First-principles data

| crystal | space group | case | functional | remark | atomic volume [A^3/atom] | expt. |
|---|---|---|---|---|---|---|
| Sc₄Ti₂MgZnN₂ | I4/mmm, #139 | - | DFT (LDA) | - | 15.5 | - |
| Pt₇Sb | Fm-3m, #225 | - | DFT-PBEsol | - | 15.7 | - |
| ZnCd₂Se₃ | P3m1, #156 | - | PET-OMAD-S (machine-learned potential) | - | 26.2 | - |
| LaZrNi₂Ge₂ | P-3m1, #164 | - | LAK | - | 19.1 | - |
| Be3ZnSeTe3 | Pm | +2% biaxial strain in the (100) plane | GFN1-xTB (tight binding) | - | 22.8 | - |
| BeZnSe₂ | I-42d, #122 | - | SevenNet-l3i5 (machine-learned potential) | - | 20.4 | - |
| Ba2CdSb2 | Cmc21 | - | DFT-HSE06 | - | 38.4 | - |
| AgTlTe | Pnma | - | DFT-r2SCAN | - | 28.5 | volume = 27.63 Å³/atom (diffraction) |
| Ta₄FeCo | I422, #97 | - | SG4 | - | 15.2 | - |
| Ta₂CrIr | P4/mmm, #123 | - | DFT-HSE06 | - | 15.2 | - |
| AlIn₂AuO₆ | P-1, #2 | - | r2SCAN0+SOC | - | 11.0 | - |
| NiNbTe | P3m1, #156 | - | r2SCAN+rVV10 | - | 18.2 | - |
| GaN | P42/mnm | - | DFT-r2SCAN | - | 12.0 | GaN (P63mc): volume = 11.52 Å³/atom (diffraction) |
| half-Heusler TaRhSn | - | biaxially strained by +1.5% in the (001) plane | N12 | - | 19.4 | - |
| Sc4PAsBi2 | P2/m | - | MACE-MPA-0 (machine-learned potential) | - | 23.1 | - |
| Hg₃MgSSe₃ | Pm, #6 | - | DFT-PBEsol | - | 27.2 | - |
| MgZrNi₂ | Immm, #71 | - | PET-OMat-S (machine-learned potential) | - | 15.2 | - |
| Ni₃In | Pm-3m, #221 | uniaxially strained by -1.2% along [001] | MACE-MPA-0 (machine-learned potential) | - | 13.0 | - |
| ordered Ga₀.₂₅In₀.₇₅N | R-3m, #166 | - | DFT-PBEsol | - | 11.7 | - |
| Rb₂MnI₄ | I4/mmm, #139 | - | DFT (LDA) | - | 39.2 | - |
| Ta₂Al₅Co | Cmmm, #65 | - | PET-OMat-S (machine-learned potential) | not the ground state | 15.5 | - |
| Th3P4-type Zr₃N₄ | - | biaxially strained by -2% in the (001) plane | r2SCAN+SOC | - | 10.8 | unstrained Zr3N4 (I-43d): volume = 10.94 Å³/atom (diffraction) |
| Bi₂Se₃ | P-3m1, #164 | - | MACE-MPA-0+D3(BJ) (machine-learned potential) | - | 28.8 | Bi2Se3 (R-3m): volume = 28.38 Å³/atom (diffraction) |
| Rb2NaAgTiSe4 | C222 | at 4 GPa | DFT (LDA) | - | 25.4 | - |
| SiN3Cl | P21/m | - | DFT-PBEsol | - | 19.0 | - |
| CsCaLaBr₆ | P312, #149 | - | r2SCAN+SOC | - | 44.1 | - |
| GaBNSb | Pmc2₁, #26 | - | DFT-PBEsol | - | 16.1 | - |
| CoNi₇ | Cmmm, #65 | - | DFT-r2SCAN | - | 10.6 | - |
| BeRu₃Ti₄ | Im-3m, #229 | - | PET-OMAD-S (machine-learned potential) | - | 13.8 | - |
| SrCoZn₆ | P4/mmm, #123 | - | DFT-PBEsol | - | 17.4 | - |
| RuPt | Pm-3m, #221 | - | DFT-r2SCAN | - | 14.7 | - |
| ZrSn2S5Se | P3m1 | - | DFT (LDA) | - | 22.1 | - |